Simulation summary

GaTe [R-3m] | r²SCAN+rVV10 | compression modulus 26 GPa [measured: GaTe (C2/m): bulk modulus 30 GPa (lattice constants under pressure)]
Ru3Ta7O20 [Cmmm] | DFT (r2SCAN) | compression modulus 239 GPa
Ni2SiO4 [Pnma] | r²SCAN+U+rVV10 | compression modulus 167 GPa [measured: bulk modulus 164.5 GPa (Brillouin spectroscopy)]
Ta2Ir2AlSb [I-42d] | DFT (PBEsol) | compression modulus 199 GPa
K3Mo4Tc2Sb3Se3 [Amm2] | r²SCAN+rVV10 | compression modulus 31 GPa
Na2InGaSe4 [P2/m] | DFT (r2SCAN) | compression modulus 37 GPa
Ca33Mn4SnO38 [R3] | r²SCAN+U | compression modulus 116 GPa
Li3BiZn2O6 [C2/m] | r²SCAN+rVV10 | compression modulus 112 GPa